1. HfTi2O6(001) surface (space group No. 12): r2SCAN+rVV10 specific surface energy 1.2 J/m^2
2. gallium(III) iodide (space group No. 36): DFT-r2SCAN mean atomic volume 45 A^3/atom [observed: GaI3 (P21/c): volume 41.08 Å³/atom (diffraction)]
3. Pd4PbP8 (space group P-1): DFT-HSE06 theoretical energy gap 0.5 eV
4. Bi2HgO4 (space group P-1): r2SCAN+rVV10 net magnetic moment μ 0.0 Bohr magnetons per atom
5. FeGa3O6 (space group No. 206): r2SCAN+U, with faces that a learned potential relaxed and DFT didn't E_form of a 5 nm particle from MLFF-relaxed slabs not re-relaxed in DFT -1.910 eV per atom
6. Li2CdSe2 (space group No. 31): r2SCAN+rVV10 net magnetic moment μ 0.0 Bohr magnetons per atom
7. MoAlSi(11-21) surface (space group No. 153): RPBE (remark: on (11−21), next to Al, Mo and Si) RPBE energy barrier for dissociative chemisorption of N2(g) 0.98 eV, DFT-RPBE N2 dissociation barrier relative to the adsorbed molecule 1.57 eV, ETS for N2 dissociation in RPBE 0.92 eV, RPBE energy of N2 fragments coadsorbed on neighboring sites -0.44 eV
8. Li5Ta24Se49 (space group Cm): r2SCAN+rVV10 calculated density 8.00 g/cc, energy relative to the most stable decomposition products 22 meV per atom, cohesive energy 5.35 eV per atom, N(EF) 0.36 per eV per atom
9. Ag4Zn4Pt3O12 (space group No. 160): DFT-HSE06 theoretical energy gap 2.1 eV
10. ScIn7O12 (space group No. 146): DFT-HSE06 theoretical band gap with SOC 3.21 eV
11. RbAc4Sb3S2 (space group No. 160): DFT-HSE06 theoretical energy gap 0.6 eV
12. Ca2Mg6ZnN6 (space group P63/mmc), interstitial He: DFT-r2SCAN He–host binding energy for a single guest atom -1.04 eV, volume change on inserting one He atom 2.3 Å³, change in total magnetic moment of the cell on adding one He atom 0.00 μB
13. Ta2WC3 (space group P63mc), dilute Cu solute: DFT-r2SCAN copper heat of solution 2.99 eV, copper solution energy E_sol at saturation 2.99 eV, ΔV per Cu atom -1.7 Å³, ΔH_sol(saturation) − ΔH_sol(elemental reference) 0.00 eV
14. LiAgHgGeSe4 (space group I-4), neutral Ge vacancy: r2SCAN+rVV10 change in net spin moment caused by a single vacancy 0.00 μB
15. zirconium disulphide (space group No. 62): r2SCAN+rVV10 Wulff shape elongation 1.17, ECS flatness 3.22, area fraction of the dominant facet family in the Wulff shape 61 %, average surface energy γ_avg of the Wulff particle 0.40 J/m^2, ΔEf (5 nm particle) -1.692 eV per atom, Wulff crystal sphericity 0.69
16. PtAg2 (space group No. 194): DFT-r2SCAN formation energy per atom -0.1 eV per atom
17. B6AsP5 (space group No. 157): DFT-r2SCAN bulk modulus K 165 GPa
18. Sr3CoN3 (space group No. 176): DFT-r2SCAN formation energy per atom -0.7 eV per atom
19. Gd8Ti4O19 (space group No. 2): DFT-r2SCAN calculated density 6.56 g/cc, energy relative to the most stable decomposition products 25 meV per atom, cohesive energy 6.98 eV per atom
20. Rb6Sn2O3Br4 (space group No. 164), selenium incorporated on the bromine sublattice: r2SCAN+rVV10, against HSE06's band edges EA − EV of the dopant 1.16 eV, depth of the deepest CTL from the closest band edge 1.16 eV
21. Sc3Zr5N8 (space group No. 166): DFT-r2SCAN mean atomic volume 12 A^3/atom
22. In2SiSe3 (space group No. 2): r2SCAN+rVV10 bulk modulus K 19 GPa
23. α-GeTe (space group R3m): DFT-HSE06 theoretical smallest valence-to-conduction band separation at the same k-point 1.08 eV, theoretical band gap with SOC 0.66 eV [observed: optical gap 0.8 eV (crystalline, approximate absorption edge, probably Burstein-shifted above the true gap)]
24. PbO (space group Pnma): r2SCAN+rVV10 shear modulus μ 10 GPa, E-modulus 27 GPa